DFT results

Crystal  Symmetry  System  Method  Remark  Result  measured
CrV4  R-3m  uniaxially strained by -2% along [0001]  BEEF-vdW  -  average volume per atom 13.0 A^3/atom  -
Al2Cu2AgNi3  R3m  -  DFT (r2SCAN)  -  enthalpy of formation -0.18 eV/atom  -
PbSrGe2O6  Fm-3m  -  rSCAN  -  calculated band gap 0.46 eV  -
Ca6SO2I6  P-31m  -  HSE06+D3(BJ)  -  calculated band gap 3.04 eV  -
Li2MgSiS2Se2  Pm  Pm ordering, 58% unlike pairs  DFT (LDA)  doubtful: it includes the strain energy of another functional's geometry  enthalpy of formation -1.11 eV/atom  -
C2H6Cd  P21/c  at 6 GPa  SCAN0  -  calculated minimum direct band gap 5.922 eV  -
ZnS2C2Se6F6  R-3  -  r2SCAN+D3(BJ)  -  mass density 3.704 g/cm3; mean NN distance 1.902 Å; a-axis lattice constant 6.030 Å; lattice parameter c 31.67 Å; mean first-shell distance at the Se site 2.527 Å  -
NbC  P-6m2  -0.8% uniaxial strain along [0001]  DFT (r2SCAN)  -  average volume per atom 11.5 A^3/atom  unstrained NbC (Fm-3m): volume = 11.16 Å³/atom (diffraction)
Ni4YB  P6/mmm  under 2.5 GPa pressure  DFT (LDA)  -  DOS near EF (about ±0.4 eV) 0.567 states/eV per atom  -
IrCo5Ti6  Immm  uniaxially strained by -1% along [010]  hybrid DFT (HSE06)  -  calculated band gap 0.00 eV  -
Kr  Fm-3m  under 4 GPa pressure  HSE06+BSE  -  optical constant k at λ = 193 nm 0.000  -
YRh2B2C  I4/mmm  -  PET-OMat-S (machine-learned potential)  -  softest optical mode frequency at q = 0 (negative if unstable) 87.02 1/cm  -